DFT results

Compound	Symmetry	Case	Method	Remark	Result	measured
BaNiS2	P4/nmm	(100) surface, 10.8 Å film	PBEsol	-	work function 3.9 eV	-
(112̄0)-oriented AlYO₃ surface	P3m1, no. 156	8.3 Å thin film	PBE	doubtful: it includes the strain energy of another functional's geometry	surface energy σ 0.6 J m⁻²	-
α-germanium monosulfide	-	2D sheet, N = 3 layers	LDA	-	electron affinity (EA) 3.8 eV	GeS (Pnma): electron affinity = 4.11 eV (photoemission ionisation energy minus band gap)
cassiterite (tin dioxide)	-	(001) slab, 4.9 Å thin film	HSE06	-	calculated lowest direct band-gap energy E_dir 2.089 eV	SnO2 (P42/mnm): band gap = 3.7 eV (n-type)
CsCl-type PdAl	-	-	PBEsol	-	density of states within about 0.2 eV of the Fermi energy 0.315 states/eV per atom; average electron speed at the Fermi level 10.49 10⁵ m/s	-
B₂CTe	R3m, no. 160	2D sheet, N = 3 layers	rVV10	-	calculated bandgap 0.0 eV	-
GaInS₃	R3̄, no. 148	-	PET-MAD-S 1.6 (machine-learned potential)	-	incompressibility 88 GPa	-
GeSSe	P2/m	sheet, 3 layers	r²SCAN	doubtful: so small a gap may close between the k-points	calculated bandgap 0.1 eV	-
(110)-oriented rutile germania surface	-	15.6 Å thin film	r²SCAN	-	electron affinity (EA) 6.0 eV	-
BiSb₃Se₃Te₃	Cm, no. 8	P substitutional on Se (site 2 of 3), site fraction 1/9	PBE+D3	doubtful	total magnetization of the cell 0.000 Bohr magnetons; largest on-site spin moment 0.000 Bohr magnetons	-
(110)-oriented zinc blende boron phosphide surface	-	19.2 Å thin film	r²SCAN	doubtful: it includes the strain energy of another functional's geometry	surface energy σ 2.1 J m⁻²	-
Cd₃Hg₃Se₂Te₄	P1, no. 1	neutral Se monovacancy (site 1 of 2), pure-element reservoirs, 24-atom supercell	PBEsol	-	defect formation enthalpy ΔH_f 1.9 eV	-
HfZr2N3	I4/mmm	(110) surface, 4.5 Å film	PBE	-	work function 1.8 eV	-
bcc tantalum	-	-	PBE	-	cell parameter a 3.320 Å; mass density 16.42 g/cm3; average nearest-neighbor distance 2.875 Å; smallest interatomic separation 2.875 Å	a = 3.303 Å (body-centered cubic, 293 K), density = 16.6 g/cm³ (bulk)
Sn₃Ge₄SeTe₆	Cm, no. 8	Al substitutional on Ge (site 1 of 4), site fraction 1/12	PBEsol	-	calculated energy separation between the highest filled and lowest empty states 0.000 eV	-
alpha-germanium	-	neutral H at an interstitial site, pure-element reservoirs, 32-atom supercell	SevenNet-l3i5 (machine-learned potential)	-	defect formation enthalpy ΔH_f 0.8 eV	-